{"compound": "alpha-V2O5", "space_group": "Pmmn", "system": "(010) surface, 11.6 Å film", "measured": "bulk V2O5 (Pmmn): smallest direct gap = 2.3 eV (powder, diffuse reflectance)", "method": "PBE+U", "calculated minimum direct energy gap [eV]": 2.010}
{"compound": "Sc2CS", "space_group": "P3m1", "system": "(11-20) surface plane, t_film = 5.7 Å", "method": "DFT (r2SCAN)", "calculated minimum direct energy gap [eV]": 1.286}
{"compound": "α-PtO2", "space_group": "P-3m1", "system": "sheet, 3L", "method": "HSE06@PBE", "calculated minimum direct energy gap [eV]": 3.533}
{"compound": "rocksalt MgO", "measured": "band gap = 7.8 eV (rock-salt, approximate)", "method": "HSE06@PBE", "calculated minimum direct energy gap [eV]": 6.193}
{"compound": "Ge5Si", "space_group": "P3m1", "system": "(11-20) surface plane, d_slab = 4.0 Å, hydrogen termination", "method": "hybrid DFT (HSE06)", "calculated minimum direct energy gap [eV]": 2.801}
{"compound": "LuOBiS2", "space_group": "P4/nmm", "system": "sheet, 2 layers", "method": "HSE06@PBE", "calculated minimum direct energy gap [eV]": 0.918}
{"compound": "InGaNAs", "space_group": "R3m", "system": "(11-20) surface plane, t_film = 3.7 Å", "method": "r2SCAN+D3(BJ)", "calculated minimum direct energy gap [eV]": 1.782}
{"compound": "MgZnSe2", "space_group": "P3m1", "method": "HSE06@PBE", "calculated minimum direct energy gap [eV]": 2.656}
{"compound": "HfGeO4", "space_group": "Cmmm", "system": "(100) surface plane, t_film = 13.1 Å", "method": "HSE06@PBE", "calculated minimum direct energy gap [eV]": 2.934}
{"compound": "ordered Hg0.5Zn0.5S0.5Se0.5", "space_group": "P3m1", "system": "(11-20) surface plane, t_film = 8.1 Å", "method": "DFT-PBEsol", "calculated minimum direct energy gap [eV]": 1.288}
{"compound": "rocksalt MgS", "space_group": "Fm-3m", "system": "(001) surface plane, t_film = 5.2 Å", "method": "DFT-PBE", "calculated minimum direct energy gap [eV]": 3.419}
{"compound": "tetragonal GeS2", "space_group": "I-42d", "system": "(110) surface plane, t_film = 11.8 Å", "method": "HSE06@PBE", "calculated minimum direct energy gap [eV]": 3.169}